HSE06+D3(BJ) gives C<sub>2</sub>Cl<sub>4</sub>N<sub>3</sub>P [Cmcm, no. 63] (at 8 GPa) a calculated bandgap of 4.33 eV.
r2SCAN gives K2Li2HfS4 [C2/m] (remark: doubtful) an orientationally averaged effective hole mass (harmonic average) of 0.769 m₀.
PBEsol predicts that Tl3TeO3F3 [R3] has an electron effective mass of 0.69 m₀.
PET-MAD-S 1.6 (machine-learned potential) predicts that Au6PbBi [Pmm2] (remark: doubtful: it relaxed to a cell whose proportions differ from the given one's by over 8%) has an arithmetic mean of the Voigt and Reuss shear moduli of 13.48 GPa, an E<sub>Hill</sub> of 38.44 GPa, an isotropic Poisson ratio (VRH) of 0.426, a longitudinal wave velocity of the polycrystalline aggregate of 2.595 km s⁻¹, a polycrystalline shear wave velocity of 0.932 km s⁻¹ and a Debye temperature Θ<sub>D</sub> from the average sound velocity of 113.6 K.
PBEsol+DMFT predicts that GeCrF<sub>6</sub> [R-3m, no. 166] (on the lattice of GeWF6) has a largest persistent d-electron local moment in the paramagnet of 3.918 μ_B and a largest instantaneous d-shell moment m<sub>inst</sub> of 3.941 μ_B.
r²SCAN+D3(BJ) predicts that Hf<sub>2</sub>NbSe<sub>2</sub>Te<sub>4</sub> [P3m1, no. 156] has an electronic density of states near the Fermi level (within about 0.2 eV) of 0.371 states/eV per atom.
PBEsol predicts that Ta<sub>2</sub>TiGe [Cmcm, no. 63] has a frequency of the lowest Γ-point optical mode (negative values denote imaginary frequencies) of 25.96 cm⁻¹.
PET-OMat-S (machine-learned potential) predicts that MgNa<sub>2</sub>SnS<sub>4</sub> [I-4, no. 82] (remark: doubtful: it relaxed to a cell whose proportions differ from the given one's by over 8%) has a compression modulus of 28 GPa.
PET-OMat-S (machine-learned potential) gives Ti<sub>2</sub>Si<sub>5</sub>C<sub>7</sub> [R3m, no. 160] an average volume per atom of 11.3 Å3/atom.
MACE-MPA-0 (machine-learned potential) predicts that ZnCu2SiTe3S [Pc] has a formation energy of -0.27 eV/atom.
r²SCAN+rVV10 gives LaFeO3 [P4mm] a volumetric mass density of 6.753 g/cm3, a mean nearest-neighbour (NN) spacing of 2.069 Å, a lattice parameter a of 3.893 Å, a unit-cell parameter c of 3.938 Å and an average La-site bond length (4 nearest neighbors) of 2.613 Å. Experimentally, LaFeO3 (orthorhombic, Pnma) has a density of 6.63 g/cm³.
PBEsol gives La<sub>2</sub>TiN<sub>2</sub>S<sub>2</sub> [I4/mmm, no. 139] (remark: doubtful: the gap is so narrow that the bands may be inverted) an electron effective mass of 0.16 m₀.
r2SCAN predicts that Co<sub>2</sub>Ni<sub>3</sub>Pd<sub>3</sub> [P2/m, no. 10] (+1% uniaxial strain along [010]) has a net magnetization of 0.89 μB per atom.
r2SCAN gives PbSnZnSe3 [I4mm] (at 1 GPa) an average volume per atom of 25.6 Å3/atom.
PBEsol predicts that NiCo<sub>6</sub>Pt [P-6m2, no. 187] has a formation energy of -0.04 eV/atom.
MACE-MPA-0 (machine-learned potential) predicts that TiRh<sub>3</sub> [P6<sub>3</sub>/mmc, no. 194] has an average volume per atom of 14.2 Å3/atom. Experiment gives TiRh3 (Pm-3m) a volume of 13.96 Å³/atom (diffraction).